Simulation summary

Within r2SCAN+D3(BJ), Pt3SSe5 in P31m is found to have an elastic constant C44 of 25.46 GPa.
LiBa4Ta3O12 in Im-3m was studied in GW (G₀W₀@r2SCAN), where its onset of strong absorption (10 per μm) equals 5.046 eV, its reflectance at 589 nm equals 12.49 %, its refractive index at 589 nm equals 2.093, its extinction coefficient at 589 nm equals 0.000, its refractive index at 193 nm equals 2.389 and its extinction coefficient at 193 nm equals 0.941.
Within MACE-MPA-0 (machine-learned potential), Hf3RhNi2Al3 in P-62m is found to have an elastic constant C44 of 87.19 GPa, a Poisson's ratio (Hill average) of 0.378, a longitudinal speed of sound in a polycrystal of 4.659 km/s, a transverse speed of sound in a polycrystal of 2.061 km/s and an elastic Debye temperature of 273.7 K.
Within HSE06+D3(BJ), C4H5N2O3P in P21/c (P = 2 GPa) is found to have a calculated band gap of 3.84 eV.
TaMo3S7Se in Cm was studied in BEEF-vdW, where its density of states within about 0.4 eV of the Fermi level equals 0.284 states/eV per atom.
Within HSE06+D3(BJ), C3S8 in P-1 (P = 6 GPa) is found to have a calculated band gap of 1.56 eV.
Within B3LYP, Cd2BO3F in R-3c is found to have a calculated smallest direct gap of 4.705 eV, a shear modulus (Hill average) of 10.29 GPa, a Young's modulus (Hill average) of 29.33 GPa, an elastic constant C11 of 113.1 GPa, an elastic constant C12 of 58.41 GPa and an elastic constant C13 of 52.66 GPa.
ordered Hf0.5Ti0.5Zr2Si2 in P4/m ((001) in-plane biaxial strain of -2%) was studied in HSE03, where its calculated band gap equals 0.00 eV.
Within PET-OMat-S (machine-learned potential), Mo4Re in I4/m is found to have a bulk modulus of 262 GPa.
Be4OsGe in F-43m was studied in RPA@r2SCAN, where its formation energy equals -0.17 eV per atom.
Within MS2, Zr4WN5 in R-3m is found to have a calculated band gap of 0.00 eV.
Within PET-OMat-S (machine-learned potential), Mn3VRh4 in Im-3m is found to have an elastic constant C44 of 86.24 GPa, a Poisson's ratio (Hill average) of 0.352, a longitudinal speed of sound in a polycrystal of 4.763 km/s, a transverse speed of sound in a polycrystal of 2.278 km/s and an elastic Debye temperature of 316.6 K.
Within PET-OMat-S (machine-learned potential), In7P2As3Sb2 in R3m (+1% uniaxial deformation along [0001]) is found to have an energy relative to the unstrained cell of 0.699 meV/atom and a uniaxial stress, positive in tension of 0.746 GPa.
Within DFT (PBEsol), Sc5SiSeS3 in Cm ((010) in-plane biaxial strain of -2.4%) is found to have a density of states within about 0.2 eV of the Fermi level of 0.397 states/eV per atom, an energy relative to the unstrained cell of 17.84 meV/atom and a mean in-plane stress, positive in tension of -7.091 GPa.
Within SCAN+rVV10, SrCF in C2/m (-3% biaxial strain in the (001) plane) is found to have an electron effective mass of 0.86 electron masses.
Within DFT (r2SCAN), Ca5MnSe6 in C2/m (remark: doubtful) is found to have an electron effective mass of 0.46 electron masses.
Within hybrid DFT (HSE06), NaLuRhSb in P4222 (remark: doubtful: it includes the strain energy of another functional's geometry) is found to have a formation energy of -0.55 eV per atom.
Cd6S2Se3Te in Cm (+0.8% biaxial strain in the (001) plane) was studied in hybrid DFT (HSE06), where its calculated band gap equals 1.26 eV.
LuNb2Al4 in I4/mmm was studied in DFT (r2SCAN), where its lowest optical phonon at the zone centre (negative if imaginary) equals 100.7 cm⁻¹.
MoSe2 in C2/m was studied in DFT (r2SCAN) (remark: doubtful: it includes the strain energy of another functional's geometry), where its formation energy equals -0.64 eV per atom. Experiment gives MoSe2 (P63/mmc) a formation enthalpy of -234.4 kJ/mol (298 K, fluorine combustion calorimetry).
Within DFT (r2SCAN), Ag4Co3IrTe8 in R-3m is found to have a formation energy of -0.06 eV per atom.
Within WC, V3Ru2 in P4/mmm (remark: doubtful: it includes the strain energy of another functional's geometry) is found to have a formation energy of -0.26 eV per atom.
Ta3O8 in Pmma (-1.5% uniaxial strain along [010]) was studied in DFT (r2SCAN), where its volume equals 13.3 Å³ per atom. When unstrained Ta3O8 (Pmma) is measured, the volume is 13.02 Å³/atom (diffraction).
FeAlGe in P4/nmm was studied in DFT (LDA), where its density of states within about 0.2 eV of the Fermi level equals 0.611 states/eV per atom.